Simulation summary

Calculations on LuCuCdZnTe4 (R3m) (carriers: electrons) with hybrid DFT (HSE06) yield a smallest vertical energy difference, up to 5 eV, between the electron band and the next band near the conduction band edge in HSE06 of 1.18 eV and a limited conduction-band DOS effective mass from HSE06 of 1.33 m_0.

Calculations on Ba2Cu2O5 (Pna21) with AMSET without the carriers' screening of phonons (r2SCAN's bands fitted to HSE06's, with spin-orbit coupling) yield a μp at 300 K from AMSET of 1 cm²/(V s), an AMSET-calculated p-type power factor maximized over carrier concentration at 300 K of 1.4 μW/(cm K²), a Seebeck coefficient calculated with AMSET at 300 K and a hole concentration of 10¹⁹ cm⁻³ of 474 μV/K, a peak p-type ZT at 300 K with an assumed lattice thermal conductivity of 0.04, an AMSET hole mobility along the second-best axis at 300 K of 1 cm²/(V s) and a polar optical phonon scattering rate of holes in the pure crystal at 300 K of 264.0 per ps.

Calculations on Ba3TeO6 (P21/c) (temperature: 300) with DFT (r2SCAN) yield a lattice contribution to the c-axis thermal conductivity at 300 K from Boltzmann transport theory at the r2SCAN level of 0.57 W m⁻¹ K⁻¹.

With DFT (r2SCAN), we obtain for the Hf2TaPt6(001) surface (Cmcm) an electron work function of 4.3 eV.

With hybrid DFT (HSE06), we obtain for Hg2W3MoSe6S2 (P-3m1) a calculated minimum direct band gap of 0.67 eV.

With a fit to the RPA's screening (on r2SCAN's bands), we obtain for Al2O3 (Cmc21) a screening parameter μ of 1.34 Å⁻¹.

Calculations on HfTa6O12 (Imm2) (wavelength: 555, thickness: 200) with DFT (r2SCAN) yield a CIE 1976 colour parameter b* of 2, a chroma C* of 2, a solar absorptance αs (flat surface) of 71 %, a luminous transmittance in daylight (200 nm film) of 1 %, a width of the spectral range with hyperbolic behavior of 0.20 eV and a difference in %R between polarizations (λ = 555 nm) of 9 points.

With r2SCAN+rVV10, we obtain for Li2Cd3GeTe3Se2S (Cm) a bulk modulus of 30 GPa.

With DFT (PBEsol), we obtain for Cs2GeO3 (P63) a crystallographic density Dx of 4.27 g cm⁻³ and a formation energy ΔEcp relative to the most competing phases of 19 meV/atom.

Calculations on Ca2ScIn2GaO8 (Pmc21) with hybrid DFT (HSE06) yield a calculated VBM–CBM gap of 4.3 eV.

With DFT (r2SCAN), we obtain for Ba3NbO6 (P1) an enthalpy of formation of -2.9 eV per atom.

With r2SCAN+rVV10, we obtain for the NiSnSe(210) surface (P213) (NM calculation) an electron work function of 4.8 eV.

With r2SCAN+D4, we obtain for CuGaAlF7 (Cc) a rigidity modulus of 29 GPa and an E-modulus of 68 GPa.

Calculations on CdAs2 (I4122) (temperature: 300, grain: 50) with Boltzmann equation in PET-MAD, on a structure that the potential relaxed and DFT didn't yield an average lattice thermal conductivity at 300 K from the Boltzmann transport equation with a machine-learned potential of 3.24 W m⁻¹ K⁻¹, a lattice thermal conductivity (LTC) along the highest-LTC direction, MLFF-based BTE, 300 K of 4.56 W m⁻¹ K⁻¹, a phonon thermal conductivity κph in the direction where it is lowest, from the Boltzmann equation with an ML potential at 300 K of 2.59 W m⁻¹ K⁻¹, a highest-to-lowest directional ratio of lattice thermal conductivity κl at 300 K obtained by solving the BTE with a machine learning potential (MLP) of 1.76, an orientation-averaged phonon thermal conductivity at 300 K excluding phonon-isotope scattering (BTE with MLIP force constants) of 3.27 W m⁻¹ K⁻¹ and a mean relative phonon linewidth at 300 K (BTE, machine-learning potential) of 1.90 %.

With DFT (r2SCAN), we obtain for TiGeTe (P4/nmm) a crystallographic density Dx of 6.32 g cm⁻³, a formation energy ΔEcp relative to the most competing phases of 14 meV/atom, a cohesive energy of 4.23 eV per atom and a D(EF) of 0.30 per eV per atom.

With DFT (r2SCAN), we obtain for PtCu3Ga4Al4 (P-43m) a width of the spectral range with hyperbolic behavior of 0.00 eV, a chroma C* of 17, a L* of 74, an a* value of 16, a CIE 1976 colour parameter b* of -6 and a smallest principal value of ħω_p of 7.31 eV.

Calculations on tenorite (CuO) with hybrid DFT (HSE06) (remark: without spin-orbit coupling) yield an assured DOS mass md* for holes from HSE06 of 1.49 m_0.

Calculations on Cu3Sc7Ge4W12S42 (P1) with DFT (r2SCAN) yield an enthalpy of formation of -1.1 eV per atom.

Calculations on Y3GaTe6 (Cmc21) with DFT (r2SCAN) yield a magnetic moment per atom of 0.0 μB/atom.

Calculations on GaSiTe (R-3m) with optB86b-vdW yield a V/N of 27 Å³/atom.

With DFT (r2SCAN), we obtain for the Pt7Al3O6(01-12) surface (P-3m1) a γ_surf of 1.6 J/m².

Calculations on the (100) surface of ScGa2RhO6 (P-1) with DFT (r2SCAN) yield a γ_surf of 1.0 J/m².

With r2SCAN+rVV10, we obtain for Ca2ZnC6 (P-3m1) a crystallographic density Dx of 2.79 g cm⁻³, a formation energy ΔEcp relative to the most competing phases of 89 meV/atom, a cohesive energy of 5.92 eV per atom and a D(EF) of 0.32 per eV per atom.

Calculations on PtTiO4 (Cmmm) (temperature: 300) with r2SCAN+U yield a κL along c at 300 K (r2SCAN+U, phonon BTE) of 49.96 W m⁻¹ K⁻¹.

Calculations on Gd2Si2O7 (P-1) with r2SCAN, with HSE06's ε∞ yield a frequency of the highest optical mode at the Γ point (LO–TO splitting included) of 1080 cm⁻¹.

Calculations on CdInGaSnN4 (Pc) with r2SCAN+rVV10 yield a magnetic moment per atom of 0.0 μB/atom.

With r2SCAN+U, we obtain for KNaMo2O4 (C2/m) a magnetic moment per atom of 0.0 μB/atom.

With DFT (r2SCAN), we obtain for Fe2ZnAl3 (C2) a magnetic moment per atom of 0.0 μB/atom.

With DFT (r2SCAN), we obtain for Al4GeC4 (P63mc) a calculated VBM–CBM gap of 0.8 eV.

With r2SCANh, we obtain for NiTa2O6 (Pbcn) a largest atomic magnetic moment of 1.70 μ_B, a μ0M of 0.00 T and an energy gain of the FM state over the most stable alternative spin configuration of -5 meV per magnetic atom. As measured, NiTa2O6 (P42/mnm) has an ordered moment of 1.6 μB (for Ni, 1.5 K, neutron powder diffraction).

Calculations on CaAl3SiCON3 (R3m) with DFT (r2SCAN) yield a calculated minimum direct band gap of 3.64 eV.

Calculations on Mo3Te2Se4 (C2/c) with hybrid DFT (HSE06) yield a calculated VBM–CBM gap of 1.3 eV.